Computed values

ordered ZrS$_{1.5}$Se$_{0.5}$ (No. 164), neutral Se-site vacancy ($\mathrm{V_{Se}}$), 36-atom cell
functional: PBE+D3(BJ)
remark: doubtful: the moment doesn't fit the electron count, so bands are partly filled on this k-mesh
total spin magnetic moment of the cell: 1.615 μ_B
maximum spin magnetic moment on a single atom: 0.298 μ_B

A15 Ti$_3$Au, Zn substituting for Au ($\mathrm{Zn_{Au}}$), 1 in 8
functional: PET-MAD-S 1.6 (machine-learned potential)
ΔE$_{sub}$: 1.08 eV

ordered LiMg$_{0.75}$Cd$_{0.25}$ (No. 166), neutral Mg-site vacancy ($\mathrm{V_{Mg}}$) (8-fold site), 32-atom cell, from the pure elements
functional: PET-MAD-S 1.6 (machine-learned potential)
formation energy E$_f$: 0.75 eV

Ni2Ga2S4Br3Cl, sheet
functional: LDA
remark: doubtful: it includes the strain energy of another functional's geometry
ΔE$_{mix}$ vs. isostructural 2D NiGaS$_2$Br$_2$ and 2D NiGaS$_2$Cl$_2$: 3.610 meV per atom

(110)-oriented zincblende indium antimonide surface, 13.7 Å film
functional: LDA
ionization potential: 4.69 eV
expt.: ionisation energy 4.77 eV (single crystal, (110) face, photoelectric threshold)

CaMg$_3$F$_8$ (No. 221)
functional: GLLB-SC
theoretical energy gap: 11.45 eV

chalcopyrite magnesium silicon arsenide, neutral Si-on-Mg antisite defect ($\mathrm{Si_{Mg}}$), 32-atom cell
functional: PBEsol
theoretical max. energy gap near E$_F$: 0.228 eV
theoretical gap between the highest occupied and lowest unoccupied levels: 0.000 eV
expt.: undoped MgSiAs2 (I-42d): band gap 1.83 eV

BeGeAs2 (R3m), (11-20) surface, 3.8 Å film
functional: LDA
ionization potential: 5.52 eV